{"formula": "wulfenite (MoPbO4)", "sg": "I41/a, #88", "case": "neutral Mo self-interstitial, 24-atom supercell, referenced to the pure elements", "xc": "PBEsol", "E_f [eV]": 1.95}
{"formula": "monoclinic SnGe3Si8", "sg": "C2, #5", "xc": "r2SCAN", "density ρ [g/cm3]": 3.567, "avg. NN distance r_NN [angstrom]": 2.399, "cell parameter a [angstrom]": 5.584, "unit-cell parameter b [angstrom]": 16.75, "c-axis lattice parameter [angstrom]": 5.585, "β (conventional cell) [deg]": 90.04}
{"formula": "BiSbSeTe2", "sg": "C2/m", "case": "sheet, 1 layer", "xc": "PET-OMat-S+D3(BJ) (machine-learned potential)", "energy of cleavage [J m⁻²]": 0.39}
{"formula": "tetragonal Hf2Si", "sg": "I4/mcm, #140", "xc": "LDA", "electronic DOS in a window of about ±0.4 eV centered on the Fermi energy [states/eV per atom]": 0.455}
{"formula": "monoclinic ordered Sn0.8Ge0.2Se0.2Te0.8", "sg": "Cm, #8", "case": "neutral Ge-on-Te antisite (site 3 of 4), 30-atom supercell, referenced to the pure elements", "xc": "PBEsol", "remark": "doubtful", "E_f [eV]": 1.35}
{"formula": "alpha-cristobalite SiO2", "sg": "P41212", "case": "(001) surface, 5.3 Å film", "measured": "SiO2 (phase not stated): electron affinity 0.9 eV", "xc": "LDA", "E_vac − E_CBM [eV]": 4.99}
{"formula": "rhombohedral ordered In0.5Ga0.5S0.5Se0.5", "sg": "R3m, #160", "case": "2D form, 2 layers thick", "xc": "rSCAN", "remark": "doubtful", "E_vac − E_CBM [eV]": 4.89}
{"formula": "4H-Ag (0001)", "sg": "P63/mmc, #194", "case": "16.3 Å thick film", "measured": "Ag (Fm-3m): work function 4.7 eV (mean of literature values)", "xc": "rSCAN", "work function Φ [eV]": 4.59}
{"formula": "orthorhombic ZrSi2 (001)", "sg": "Fddd, #70", "case": "6.7 Å thick film", "xc": "PBEsol", "electronic DOS in a window of about ±0.2 eV centered on the Fermi energy [states/eV per atom]": 0.731}
{"formula": "NbSe2", "sg": "R-3m", "measured": "NbSe2 (P-6m2): volume 22.24 Å³/atom (diffraction)", "xc": "LDA", "cell volume per atom [A^3/atom]": 21.1}
{"formula": "monoclinic ordered WS1.5Se0.5", "sg": "Cm, #8", "case": "2D form, 3 layers thick", "xc": "PBE+D3(BJ)", "m_h* (harmonic average over directions) [mₑ]": 0.899}
{"formula": "Pb2SSe", "sg": "R-3m", "case": "(11-20) surface, 8.6 Å film", "measured": "bulk PbS0.5Se0.5 (alloy, Fm-3m): band gap 0.33 eV (300 K)", "xc": "LDA", "theoretical minimum direct band gap [eV]": 1.244}
{"formula": "AlInGa6Sb6As2", "sg": "Imm2", "xc": "PBE", "cell volume per atom [A^3/atom]": 29.3}
{"formula": "tetragonal TaScBa2O6", "sg": "P4/mmm, #123", "case": "neutral O vacancy (next to 2 Sc), 30-atom supercell, referenced to the pure elements", "xc": "MACE-MPA-0 (machine-learned potential)", "E_f [eV]": 5.38}
{"formula": "orthorhombic Cd3SSeTe (100)", "sg": "Imm2, #44", "case": "4.4 Å thick film", "xc": "PBEsol", "E_vac − E_CBM [eV]": 3.85}
{"formula": "trigonal AlGaInN3 (11-20)", "sg": "P3m1, #156", "case": "6.6 Å thick film", "xc": "PBE", "E_vac − E_CBM [eV]": 4.33}
{"formula": "rhombohedral ordered Mg0.5Zn0.5O (11-20)", "sg": "R-3m, #166", "case": "9.1 Å thick film", "xc": "LDA", "E_vac − E_CBM [eV]": 3.90}
{"formula": "hexagonal ScY (11-20)", "sg": "P-6m2, #187", "case": "5.2 Å thick film", "xc": "PBEsol", "avg. NN distance r_NN [angstrom]": 3.176, "extent of the slab's atomic coordinates along the surface normal [angstrom]": 3.443, "minimum interatomic distance [angstrom]": 3.083}
{"formula": "tetragonal ordered Hf0.5Zr0.5O2", "sg": "P-4m2, #115", "case": "F-on-O substitution (next to 2 Hf), 25% F doping", "xc": "SCAN", "remark": "doubtful", "total spin magnetic moment of the cell [μ_B]": 0.143, "maximum site-projected spin moment [μ_B]": 0.092}
{"formula": "cubic Ag3V", "sg": "Pm-3m, #221", "xc": "PBE", "lowest zone-center optical phonon frequency (negative if imaginary) [cm^-1]": 103.8}
{"formula": "orthorhombic ordered Hf0.5Ti0.5Si2 (010)", "sg": "Amm2, #38", "case": "3.6 Å thick film", "xc": "PBE", "avg. NN distance r_NN [angstrom]": 2.435, "extent of the slab's atomic coordinates along the surface normal [angstrom]": 4.708, "minimum interatomic distance [angstrom]": 2.345}
{"formula": "Ca2Cl3F", "sg": "Pn-3m", "xc": "PBEsol", "cell volume per atom [A^3/atom]": 22.0}
{"formula": "GaAlNP", "sg": "Pmm2", "case": "neutral N vacancy, 32-atom cell, from the pure elements", "xc": "r2SCAN", "E_f [eV]": 2.99}
{"formula": "cubic SrSi2", "case": "La-on-Sr substitution, 1 of 16 replaced", "xc": "r2SCAN", "substitutional energy [eV]": -0.15}